ZnAsP (No. 33); r²SCANh, of the electrons alone, at long wavelengths; optical birefringence 0.118; index of refraction 2.971
chalcopyrite ZnSnP2 (I-42d); TASK; theoretical min. direct gap minus Eg (TASK mGGA) 0.00 eV
indium molybdenum oxide (InMoO3) (No. 148); r²SCAN+U; bulk modulus B0 189 GPa
In2GeCl6 (Fm-3m); r²SCAN+rVV10; mass per unit volume 3.82 g/cc; ΔE vs. competing phases 238 meV/atom; cohesive energy (E_coh) 2.97 eV/atom
magnesium titanium tungsten nitride (MgTi2WN4) (No. 194); r²SCAN; modulus of rigidity 160 GPa; Young's modulus of elasticity 395 GPa
Cd3ZnSe4 (P-43m), temperature: 300, mass of: Zn, mass: 112.4; Boltzmann equation in r²SCAN, with Zn's mass set to 112.4; κl,avg (300 K, BTE, r2SCAN, mass of one element modified) 6.86 W/m·K; maximum directional κL at 300 K from the r2SCAN phonon Boltzmann transport equation with one element's mass modified 6.86 W/m·K; lattice thermal conductivity along the least conductive direction at 300 K (BTE, r2SCAN, one element's atomic mass modified) 6.86 W/m·K; κL,max/κL,min at 300 K (r²SCAN, BTE, mass of one element modified) 1.00; mean phonon thermal conductivity of the isotopically pure crystal at 300 K from the Boltzmann transport equation in r2SCAN, with the mass of one element altered 6.98 W/m·K; average phonon linewidth-to-frequency ratio at 300 K from the r2SCAN Boltzmann transport equation with the mass of one element modified 2.65 %
Ag2MgGeTe4 (No. 82), temperature: 900, bands: hse06, carriers: electrons, doping: 19; perturbation theory (r²SCAN); electronic dielectric constant supplied to AMSET 9.9
Ruddlesden-Popper Sr2TiO4; G0W0@r²SCAN; Nv*K* (electrons, G_0W_0) 5; G0W0 electron effective mass along the lightest direction 0.47 m0; assured Nv*K* for electrons from one-shot GW 4.1; assured conduction-band density of states effective mass in the G0W0 approximation 1.75 m0
Bi4Sc2In6Ga4O21 (Cm); r²SCAN; enthalpy of formation -1.92 eV/atom
Si; r²SCAN, quasi-harmonic to first order; αV/3 at 300 K (r2SCAN) 2.9 ppm/K; average linear thermal expansion coefficient from 300 to 1000 K calculated with r2SCAN 3.9 ppm/K; thermodynamic Gruneisen parameter γth at T = 300 K from the r2SCAN meta-GGA 0.50; αV BT (300 K, r²SCAN) 0.82 MPa/K; αa (300 K, r2SCAN) 2.9 ppm/K; coefficient of thermal expansion αb in the b direction at 300 K calculated with r2SCAN 2.9 ppm/K; vs measured: linear thermal expansion coefficient = 2.6 10⁻⁶/K (300 K), Grüneisen parameter = 0.466 (295 K, from compiled thermal expansion), linear thermal expansion coefficient = 2.59 10⁻⁶/K (diamond, 300 K)
Cs4Zn6Ga4SnBi12 (No. 217), temperature: 600, bands: hse06, doping: 19; Boltzmann transport with scattering in proportion to the density of states (r²SCAN's bands fitted to HSE06's, with spin-orbit coupling); n-type Seebeck coefficient S (10¹⁹ cm⁻³, 600 K, DOS-proportional scattering) -172 μV K⁻¹; S (p = 10¹⁹ cm⁻³, T = 600 K, 1/τ ∝ DOS) 233 μV K⁻¹
SrRhGa2Al4 (P4/mmm); phonons alone in r²SCAN, at 300 K; r2SCAN electron mean free path at 300 K 13.3 nm
copper beryllium oxide (CuBeO2) (No. 131), temperature: 300, mass of: Be, mass: 27.0; Boltzmann equation in the hybrid HSE06, with Be's mass set to 27; average phonon linewidth-to-frequency ratio at 300 K from the HSE06 Boltzmann transport equation with the mass of one element altered 0.57 %; proportion of lattice thermal conductivity due to interband phonon tunnelling at 300 K (Boltzmann transport, HSE06, modified mass for one element) 0.58 %; four-phonon scattering fraction for heat-carrying phonons at 300 K (BTE, HSE06, one element's mass changed) 3.2 %; phonon mean free path at 50% cumulative lattice thermal conductivity at 300 K (BTE, HSE06, one element's mass changed) 77.0 nm
potassium thallium indium telluride (KTlIn2Te4) (No. 97), temperature: 600, bands: hse06, carriers: electrons, doping: 19; phonons at Γ and the response to a field (r²SCAN+rVV10); static relative permittivity supplied to AMSET 19.9; effective POP energy 10 meV
BeB2O4 (No. 82), temperature: 300; r²SCAN; lattice contribution to the c-axis thermal conductivity at 300 K from Boltzmann transport theory at the r2SCAN level 175.13 W/m·K
NbTeS4 (P21/c); r²SCAN; enthalpy of formation -0.58 eV/atom
platinum molybdenum oxide (Pt2MoO4) (No. 166); r²SCAN; magnetic moment 0.00 Bohr magnetons per atom
spinel MnRh2O4; r²SCAN; mass per unit volume 6.75 g/cc; ΔE vs. competing phases 43 meV/atom; cohesive energy (E_coh) 4.86 eV/atom
Zr2Mo3Tc4Pb intermetallic (No. 123); PBEsol; enthalpy of formation -0.08 eV/atom
NiPtS2Br2 (R-3m); HSE06; theoretical minimum direct band gap 2.52 eV
ScNbSn intermetallic (No. 139); r²SCAN; mass per unit volume 6.58 g/cc; ΔE vs. competing phases 42 meV/atom; cohesive energy (E_coh) 5.05 eV/atom; DOS at EF 1.02 per eV per atom
yttrium palladium oxide (YPd3O4) (No. 223); PBEsol; bulk modulus B0 198 GPa
Pb2TiO3(TeO3) (No. 146); HSE06; total (electronic + ionic) dielectric constant 38.9
ordered W0.5Mo0.5S2 (No. 187), carriers: holes; PBEsol, with HSE06's band energies; acoustic-phonon contribution to the hole resistivity, to the nearest 5% 70 %; valence-band DOS mass m*_DOS based on HSE06 band energies 0.59 m0